Computed values

Compound & Space group & System & measured & Theory & K0 [GPa] \\
\hline
ordered AlP₀.₅Sb₀.₅ & P3m1, trigonal & - & - & PET-OMAD-S (machine-learned potential) & 63 \\
face-centered cubic Ru & - & - & Ru (hcp, P63/mmc): bulk modulus 320.8 GPa & DFT (PBE) & 309 \\
GdGaO3 & C2/m & - & - & DFT (PBEsol) & 144 \\
double perovskite Cs₂AgInBr₆ & Fm3̄m, cubic & - & - & optB88-vdW & 26 \\
GaAl₂B₃P₆ & P3m1, trigonal & - & - & DFT (PBEsol) & 110 \\
SrCaSn2O6 & P4/mmm & - & - & SevenNet-0 (machine-learned potential) & 143 \\
MnCoNi6 & Pmm2 & - & - & MACE-MPA-0 (machine-learned potential) & 186 \\
Sc₂InAlN₄ & C2/m, monoclinic & - & - & PET-OMat-S (machine-learned potential) & 193 \\
Te-I & - & - & bulk modulus 23 GPa (298 K) & DFT-LDA & 41 \\
cubic diamond (C) & - & - & bulk modulus 443 GPa (diamond) & MACE-MPA-0 (machine-learned potential) & 359 \\
WZrC₂ & P3m1, trigonal & - & - & MACE-MPA-0 (machine-learned potential) & 192 \\
ordered Ga₀.₂₅Sc₀.₇₅N & P4̄3m, cubic & - & - & PET-OMAD-S (machine-learned potential) & 149 \\
HfTiN2 & P-3m1 & - & - & PET-OMat-S (machine-learned potential) & 232 \\
diamond-cubic Si & - & under 8 GPa pressure & Si (diamond, Fd-3m) at ambient pressure: bulk modulus 98 GPa & Tersoff (force field) & 131 \\
MgZrTa2O8 & P2 & - & - & DFT (PBEsol) & 166 \\
ErNbC₂ & R3̄m, rhombohedral & - & - & MACE-MPA-0 (machine-learned potential) & 228 \\
ordered SnSe₀.₂₅Te₀.₇₅ & P4/mmm, tetragonal & - & - & DFT (PBE) & 43 \\
zinc-blende SnC & F-43m & - & - & DFT-LDA & 145 \\
RbLiTaNbO₆ & R3m, rhombohedral & - & - & DFT (PBEsol) & 140 \\
Fe & Fm3̄m, cubic & - & Fe (Im-3m): bulk modulus 170 GPa (isothermal) & PET-OMat-S (machine-learned potential) & 108 \\
rock-salt LaP & Fm3̄m, cubic & - & bulk modulus 67 GPa & DFT-LDA & 83 \\
Ag₂AuSn & Pmm2, orthorhombic & - & - & SevenNet-0 (machine-learned potential) & 75 \\
ordered NiGe₀.₄Si₀.₆ & C2/m, monoclinic & - & - & MACE-MPA-0 (machine-learned potential) & 134 \\
AgCuIn₂ & Pmm2, orthorhombic & - & - & MACE-MPA-0 (machine-learned potential) & 40 \\